DFT results

Crystal & Symmetry & Case & observed & Functional & Result \\
\hline
B20 CrGe & No. 198 & - & - & PBEsol & electronic DOS in a window of about ±0.2 eV centered on the Fermi energy 0.974 states/eV per atom; spin polarization near the Fermi level 29.04 %; largest single-site spin moment (m_max) 0.771 μB \\
Ni5SnP & No. 123 & - & - & OFR2 & electronic DOS in a window of about ±0.2 eV centered on the Fermi energy 0.589 states/eV per atom \\
CaAuAs & No. 187 & -1.2% uniaxial strain along [1-100] & - & HSE06 & electronic DOS in a window of about ±0.2 eV centered on the Fermi energy 0.172 states/eV per atom; Fermi-surface average of v_F 5.885 10⁵ m/s \\
TiPt6Sn & No. 123 & - & - & HSE06 & electronic DOS in a window of about ±0.2 eV centered on the Fermi energy 0.211 states/eV per atom; VRH shear modulus G 87.14 GPa; Young's modulus (Voigt–Reuss–Hill average) 233.2 GPa; c11 334.3 GPa; c12 198.6 GPa; c13 192.9 GPa \\
Ta2GaCl6 & C2/m & on the lattice of V2GaCl6 & - & N12 & electronic DOS in a window of about ±0.2 eV centered on the Fermi energy 0.086 states/eV per atom \\
Cu6GaSb & No. 25 & - & - & AM05 & electronic DOS in a window of about ±0.2 eV centered on the Fermi energy 0.265 states/eV per atom; VRH shear modulus G 50.24 GPa; Young's modulus (Voigt–Reuss–Hill average) 134.2 GPa; VRH Poisson's ratio 0.335; polycrystalline P-wave velocity 4.737 km s⁻¹; polycrystalline shear wave velocity 2.359 km s⁻¹ \\
CuAlO2 & R3m & - & - & PBEsol & electronic DOS in a window of about ±0.2 eV centered on the Fermi energy 0.364 states/eV per atom; Fermi-surface average of v_F 1.170 10⁵ m/s \\
TiPtSi2 & No. 47 & -2% uniaxial strain along [010] & - & LDA & electronic DOS in a window of about ±0.2 eV centered on the Fermi energy 0.542 states/eV per atom; Fermi-surface average of v_F 4.823 10⁵ m/s \\
ZrAu7 & No. 225 & - & - & r²SCAN & electronic DOS in a window of about ±0.2 eV centered on the Fermi energy 0.756 states/eV per atom; VRH shear modulus G 20.95 GPa; Young's modulus (Voigt–Reuss–Hill average) 60.05 GPa; c11 172.7 GPa; c12 137.9 GPa; c44 23.72 GPa \\
BaSrRh2O6 & No. 156 & - & - & mBEEF & electronic DOS in a window of about ±0.2 eV centered on the Fermi energy 0.603 states/eV per atom \\
UCu2P2 & P-3m1 & - & ordered moment 2 μB (for U) & PBEsol+SOC & electronic DOS in a window of about ±0.2 eV centered on the Fermi energy 0.955 states/eV per atom; largest single-site spin moment (m_max) 1.679 μB; largest single-atom μ_orb (magnitude) 1.897 μB \\
TaW7 & No. 71 & - & - & r²SCAN & electronic DOS in a window of about ±0.2 eV centered on the Fermi energy 0.340 states/eV per atom \\